{"compound": "cubic Cr3Te(110)", "space_group": "Fm-3m, cubic", "system": "8.3 Å thick layer", "method": "WC", "remark": "doubtful: it includes the strain energy of another functional's geometry", "surface energy [J/m²]": 1.10}
{"compound": "MgBiSbO6", "space_group": "P42nm", "method": "SevenNet-l3i5 (machine-learned potential)", "formation energy [eV per atom]": -1.49}
{"compound": "tetragonal Li2ScInO4(100)", "space_group": "I-4m2, tetragonal", "system": "4.2 Å thick layer", "method": "r²SCAN", "electron affinity [eV]": 2.51}
{"compound": "Ti2ZrCN2", "space_group": "P3m1", "system": "(11-20) surface, 7.7 Å film", "method": "LDA", "work function [eV]": 3.11}
{"compound": "orthorhombic antimony sulfide iodide", "space_group": "Pnma, orthorhombic", "method": "PBE+D3", "volume [Å³ per atom]": 30.5, "experiment": "volume 29.73 Å³/atom (diffraction)"}
{"compound": "potassium fluoride", "system": "(110) film, ~11 Å thick, outermost K replaced by Ag", "method": "HSE06", "ionization energy [eV]": 7.57}
{"compound": "rhombohedral MgCoO2", "space_group": "R-3m, rhombohedral", "method": "rSCAN", "density of states within about 0.4 eV of the Fermi level [states/eV per atom]": 0.063, "spin polarisation near the Fermi level [%]": -100, "largest spin moment on one atom [μB]": 2.653}
{"compound": "orthorhombic platinum digermanide", "space_group": "Pnnm, orthorhombic", "system": "Bi on the Ge site (Bi_Ge), 1 of 16 replaced", "method": "PBE", "density of states within about 0.4 eV of the Fermi level [states/eV per atom]": 0.342}
{"compound": "monoclinic HfMoS4", "space_group": "Pm, monoclinic", "system": "sheet, 1-layer-thick film", "method": "PBE+D3(BJ)", "work function [eV]": 6.14}
{"compound": "monoclinic Mg2SnSiN4", "space_group": "Pc, monoclinic", "method": "PBEsol", "electron effective mass [electron masses]": 0.24}
{"compound": "arsenopyrite iron sulfarsenide", "system": "neutral As vacancy (V_As), vs. pure elements, 36 atoms/cell", "method": "PBEsol", "formation energy [eV]": 3.17}
{"compound": "monoclinic Sb4SeS3Te2", "space_group": "Pm, monoclinic", "method": "PBE+D3(BJ)", "mean distance from Se to its 3 nearest neighbours [Å]": 2.820, "mean distance from S to its 3 nearest neighbours [Å]": 2.803}
{"compound": "monoclinic W3MoS7Te", "space_group": "Cm, monoclinic", "method": "PBE+D3(BJ)", "remark": "doubtful", "electron effective mass [electron masses]": 0.56}
{"compound": "rhombohedral chromium(III) bromide", "space_group": "R-3, rhombohedral", "method": "HSE06", "calculated band gap [eV]": 2.89, "experiment": "optical gap 1.48 eV (1.6 K, photoluminescence)"}
{"compound": "monoclinic WMoTe4", "space_group": "P2_1/m, monoclinic", "method": "LDA", "density of states within about 0.4 eV of the Fermi level [states/eV per atom]": 0.322}
{"compound": "rhombohedral InGaSe2", "space_group": "R3m, rhombohedral", "method": "r2SCAN+SOC", "electron effective mass [electron masses]": 0.11}
{"compound": "trigonal Mg2CdZnS4(11-20)", "space_group": "P3m1, trigonal", "system": "8.1 Å thick layer", "method": "RPBE", "electron affinity [eV]": 3.18}
{"compound": "orthorhombic LiBi2", "space_group": "Cmcm, orthorhombic", "method": "PBEsol", "density of states within about 0.2 eV of the Fermi level [states/eV per atom]": 0.411}
{"compound": "In3Ga3Se4Te2", "system": "sheet", "method": "PBE", "electron affinity [eV]": 4.09}
{"compound": "trigonal Al2SeS", "space_group": "P3m1, trigonal", "system": "As on the S site (As_S) (site 2 of 4), 1 of 12 replaced", "method": "PBE+D3(BJ)", "largest spin moment on one atom [μB]": 0.206}
{"compound": "monoclinic Y2ScIn3AlGaN8", "space_group": "Cm, monoclinic", "method": "LDA", "density [g/cm³]": 6.912, "mean distance to the nearest neighbour [Å]": 2.230, "lattice constant a [Å]": 20.84, "lattice constant b [Å]": 3.223, "lattice constant c [Å]": 5.573, "β of the conventional cell [°]": 95.21}
{"compound": "2H-SiGe", "method": "PBEsol", "calculated band gap [eV]": 0.31, "experiment": "Si0.5Ge0.5 (alloy, amorphous): optical gap 1.45 eV (film, hydrogenated a-Si,Ge:H, about 50 at.% Ge, glow discharge, Tauc plot)"}
{"compound": "orthorhombic NiCu2(100)", "space_group": "Immm, orthorhombic", "system": "3.7 Å thick layer", "method": "PBEsol", "work function [eV]": 4.60}
{"compound": "tetragonal silicon dioxide(110)", "space_group": "I-4, tetragonal", "system": "6.2 Å thick layer", "method": "LDA", "surface energy [J/m²]": 1.84, "experiment": "SiO2 (amorphous): mean surface energy 0.27 J/m² (surface enthalpy)"}